Formula; Space group; System; experiment; Method; Remark; Result
Ni4AuS8; F-43m; -; -; r²SCAN; -; "3d-projected local density of states at the Fermi level per eV per nickel atom 0.60; 5d-projected local density of states at the Fermi level per eV per gold atom 0.13; 3p-projected local density of states at the Fermi level per eV per sulfur atom 0.38"
CrGa4Ru5; P4/mmm; Ru-99 Mossbauer data; -; r²SCAN; -; average isomer shift relative to Ru metal -0.46 mm/s
IrMoRh2; Ama2; Ir-193 Mossbauer data; -; r²SCAN; -; Ir isomer shift relative to Ir metal 0.92 mm/s
CaTiO3; R-3; -; CaTiO3 (Pnma): bulk modulus 171 GPa (high-pressure diffraction); r²SCAN; -; "pressure derivative of the band gap 10.8 meV/GPa; calculated band-gap deformation potential dE_g/d ln V -1.60 eV; calculated direct band gap deformation potential ∂E_g,dir/∂ln V -1.63 eV; incompressibility K 148 GPa"
B2Cu3H3O15P3; Cc; -; -; r2SCAN+U; -; "Bader partial charge averaged over Cu sites 1.36 e; Bader partial charge averaged over H sites 0.65 e; Bader partial charge averaged over B sites 2.46 e; Bader partial charge averaged over P sites 3.90 e; Bader partial charge averaged over O sites -1.51 e"
BiMg2O6Zr; R3; -; -; r²SCAN; -; "300 K effective density of valence-band states N_V 1.1e+21 cm⁻³; energy offset ΔE to the next same-spin valence band 1.54 eV; energy distance to the opposite-spin VBM 1.36 eV"
B2CoFeHf; I-4m2; -; -; r²SCAN; -; "unscreened plasma energy of the conduction electrons 4.68 eV; smallest principal value of unscreened ħω_p 4.04 eV; first (lowest) plasmon energy 20.80 eV; Q_LSP (−ε′/ε″) at 633 nm 0.03; solar absorptance at zero transmittance 40 %; T_lum (film thickness 10 nm) 23 %"
Cu3Pd4; R-3m; -; -; r²SCAN; -; formation energy per atom 0.0 eV/atom
GaKNa4O4; Pbca; -; -; r2SCAN with spin–orbit coupling; -; "magnitude of the valence-band spin splitting 0.00 meV; linear-in-k valence-band spin-splitting parameter 0.00 eV Å; spin splitting of the conduction band 0.00 meV; linear spin-splitting coefficient of the conduction band 0.00 eV Å"
AuInPtSr; R3m; -; -; r²SCAN; -; "CIELAB lightness L* 79; CIELAB a* 3; CIELAB yellow-blue coordinate b* 11; colour coordinate C* (CIELAB) 11"
SnTa3Te6; P63/mcm; -; -; r2SCAN+rVV10; -; "λ_dip (reflectance) 400 nm; reflectivity at the bottom of the spectral dip 36 %"
CuPd5Zr6; P-1; -; -; r²SCAN; -; "Bader partial charge averaged over Zr sites 1.43 e; Bader partial charge averaged over Pd sites -1.51 e; Bader partial charge averaged over Cu sites -1.00 e"
AgBr5Cs2Rb; Cmc2_1; -; -; r2SCAN+rVV10; -; formation energy per atom -1.4 eV/atom
C9H6S2; P-1; -; -; r2SCAN+rVV10; -; "K/μ 1.83; P-wave velocity V_P 3.71 km/s; shear sound velocity 2.09 km/s; Debye-averaged speed of sound 2.32 km/s; Debye temperature (Θ_D) 310 K; lower limit of lattice thermal conductivity 0.88 W m⁻¹ K⁻¹"
NiSi3Th; Cmmm; -; -; r²SCAN; -; "Bader partial charge averaged over Th sites 1.69 e; Bader partial charge averaged over Ni sites -0.80 e; Bader partial charge averaged over Si sites -0.30 e"
Ba2GePd6Te; C2/m; -; -; r²SCAN; -; "real dielectric function ε_1(633 nm) 4.8; Im(ε) at 633 nm 17"
CuSc2Zn2; C2/m; -; -; r²SCAN; -; "G-modulus 24.6 GPa; modulus of elasticity in tension 67.4 GPa; Poisson ratio 0.37; crystal density 5.39 g/cc; incompressibility K 86.1 GPa; elastic anisotropy (universal index) 11"
Ba3Ge4Zn4; Immm; -; -; r²SCAN; -; "Bader partial charge averaged over Ba sites 1.23 e; Bader partial charge averaged over Zn sites 0.00 e; Bader partial charge averaged over Ge sites -0.93 e"
Ba3PtSr6; R-3m; -; -; r²SCAN; -; Ba local moment 0.12 μB
AgCaF6Tl; P4_2nm; -; -; r²SCAN; -; m* of holes parallel to the (001) plane 3.2 m0
BrInS; P3m1; -; -; r2SCAN+rVV10; -; "S quadrupolar coupling magnitude 9.07 MHz; highest nuclear quadrupole resonance frequency of sulfur 4.54 MHz; principal EFG component V_zz at the Br site -2.04 ×10²¹ V/m²; bromine electric field gradient (EFG) asymmetry parameter 0.00; Br quadrupolar coupling magnitude 15.2 MHz; highest nuclear quadrupole resonance frequency of bromine 7.61 MHz"
O6SZr; Pnma; -; -; r2SCAN with spin–orbit coupling; -; "magnitude of the valence-band spin splitting 0.00 meV; linear-in-k valence-band spin-splitting parameter 0.00 eV Å; spin splitting of the conduction band 0.00 meV; linear spin-splitting coefficient of the conduction band 0.00 eV Å"
Hf2RuTi; P4/mmm; -; -; r²SCAN; -; "minimum Hf–Ru interatomic distance 2.81 angstrom; minimum Hf–Ti interatomic distance 2.97 angstrom"
AgHfY2; P4/mmm; -; -; r²SCAN; -; electronic density of states N(E_F) with SO coupling 0.91 per eV per atom
Pr2NF3; C2/m; -; -; r2SCAN shifted to the HSE06 gap; 4f levels left out; "lowest photon energy with direct absorption coefficient α_dir ≥ 1 μm⁻¹ 4.58 eV; calculated absorption threshold measured from the band-gap energy 0.62 eV; lowest photon energy with direct absorption coefficient α_dir ≥ 10 μm⁻¹ 4.84 eV; 589 nm absorption coefficient due to k-conserving transitions 0.00 per μm; ideal solar cell efficiency for a 0.5 μm thick absorber with direct absorption only 0.0 %"
Ge2IrPdY; I-4m2; -; -; r²SCAN; -; bulk modulus 139 GPa
Ba2BiPd2; C2/c; -; -; r2SCAN+rVV10; -; "nearest-neighbour Pd–Pd distance 2.78 angstrom; minimum Pd–Bi interatomic distance 2.89 angstrom; minimum Ba–Pd interatomic distance 3.23 angstrom"
La2Na3PuTe6; C2/m; -; -; r2SCAN+rVV10; -; a-axis hole mass m_h,a 21 m0
AlSc3Zn2; P4/mmm; -; -; r²SCAN; -; "principal EFG component V_zz at the Zn site 0.60 ×10²¹ V/m²; zinc electric field gradient (EFG) asymmetry parameter 0.00; Zn quadrupolar coupling magnitude 1.77 MHz; highest nuclear quadrupole resonance frequency of zinc 0.530 MHz; principal EFG component V_zz at the Al site -0.79 ×10²¹ V/m²; aluminum electric field gradient (EFG) asymmetry parameter 0.00"
GaTeZr2; Cmcm; -; -; r2SCAN+rVV10; -; "Bader partial charge averaged over Zr sites 1.20 e; Bader partial charge averaged over Ga sites -1.24 e; Bader partial charge averaged over Te sites -1.17 e"
La2P4Rh3Ti; P-4m2; -; -; r²SCAN; -; "5d-projected local density of states at the Fermi level per eV per lanthanum atom 0.17; 4f-projected local density of states at the Fermi level per eV per lanthanum atom 0.035; 3d-projected local density of states at the Fermi level per eV per titanium atom 0.43; 4d-projected local density of states at the Fermi level per eV per rhodium atom 0.20; 3p-projected local density of states at the Fermi level per eV per phosphorus atom 0.10"
Ca2O6SnZr; R3; -; -; r²SCAN; -; "pressure derivative of the band gap 45.8 meV/GPa; calculated band-gap deformation potential dE_g/d ln V -7.16 eV; calculated direct band gap deformation potential ∂E_g,dir/∂ln V -7.37 eV; incompressibility K 156 GPa"